DFT results

Ta2AsP [Imm2] by DFT (PBEsol) => volume 16.3 Å³/atom
Al2Ru (110) [I4/mmm], d_slab = 4.4 Å by DFT (PBE) (remark: doubtful: it includes the strain energy of another functional's geometry) => surface energy 1.75 J/m2
ZnCd4S4Se [Cm] by Stillinger-Weber (force field) => volume 24.3 Å³/atom
AgCa [R-3m] by DFT (r2SCAN) => volume 25.0 Å³/atom; vs measured: AgCa (Cmcm): volume 27.05 Å³/atom (diffraction)
In2PN [P-4m2] by DFT (PBE) => lattice constant a 3.894 Å, lattice constant c 5.495 Å
GaIn2YN4 (010) [Cm], d_slab = 7.1 Å by HSE06@PBE => calculated smallest direct gap 1.865 eV
Ga2NiS4 [P-3m1] by rev-vdW-DF2 => formation energy -0.64 eV/atom
TaTiC2 (11-20) [R-3m], d_slab = 9.3 Å by DFT (PBE) => density of states within about 0.2 eV of the Fermi level 0.373 states/eV per atom
NiTiSi (110) [F-43m], d_slab = 7.8 Å by DFT (PBE) (remark: doubtful: it includes the strain energy of another functional's geometry) => surface energy 2.37 J/m2
TiMg2GeO6 [R3], neutral vacant Mg site (VMg) (site 2 of 2), 40-atom supercell, referenced to the pure elements by DFT (PBEsol) => formation energy 8.98 eV
Co2GeSi (001) [P21], d_slab = 13.5 Å by DFT (LDA) => work function 4.77 eV
AlLiS2 [R3m] by PET-OMAD-S (machine-learned potential) => shear modulus (Hill average) 19.66 GPa, Young's modulus (Hill average) 51.25 GPa, elastic constant C11 91.88 GPa, elastic constant C12 38.36 GPa, elastic constant C13 21.71 GPa, elastic constant C33 59.25 GPa
Ti2ZrN3 [P2/m] by DFT (PBEsol) => lattice constant a 5.316 Å, lattice constant b 3.070 Å, lattice constant c 7.514 Å
BaCaZr2O6 [Imm2], (100) surface, 5.8 Å film by DFT (PBEsol) => electron affinity 1.51 eV
GeSi3 [P21/m], (010) surface, 7.8 Å film, hydrogen-capped by RPBE => electron affinity 3.10 eV
Hf2S [P63/mmc] by DFT (PBE) => lattice constant a 3.387 Å, lattice constant c 11.81 Å; vs measured: a = 3.37, c = 11.79 Å (X-ray diffraction)
BiSbSe3 [R3m], sheet, 1 layer by hybrid DFT (HSE06) => calculated band gap 1.20 eV
CaF2-type NiSi2 (111), d_slab = 6.2 Å by DFT (PBEsol) => density of states within about 0.2 eV of the Fermi level 0.430 states/eV per atom
In3PAsSb [P3m1], (11-20) surface, 8.7 Å film by HSEsol => calculated smallest direct gap 1.507 eV
Sn2GeSeTe2 (010) [P21/m], d_slab = 6.5 Å by SevenNet-0 (machine-learned potential) => surface energy 0.23 J/m2
stishovite (SiO2) [P42/mnm], (110) slab, d_slab = 11.8 Å by DFT (PBEsol) => calculated band gap 3.89 eV; vs measured: bulk SiO2 (P42/mnm): optical gap 8.75 eV (single crystal, 290 K, optical absorption threshold)
MgCd2Zn5O8 [P3m1], neutral Zn-on-Cd antisite (site 2 of 2), 48-atom cell by DFT (PBEsol) => mean outward shift of the defect site's first shell of neighbours -0.189 Å, largest shift of a host atom 0.304 Å
Sn2GeSiO8 [P2/m] by DFT (PBEsol) => lattice constant a 4.543 Å, lattice constant b 3.005 Å, lattice constant c 9.100 Å
ZrHfGe2O8 [I-4], neutral vacant Ge site (VGe) (site 1 of 2), cell size N_atoms = 24 by DFT (r2SCAN) => net spin moment of the cell 4 μB, largest spin moment on one atom 0.758 μB